Experiment gives LuIr2 (Fd-3m) a volume of 17.30 Å³/atom (diffraction).
Task: estimate the rev-vdW-DF2 result for LuIr$_2$ (Fd-3m).
Answer: average volume per atom 17.4 Å^3/atom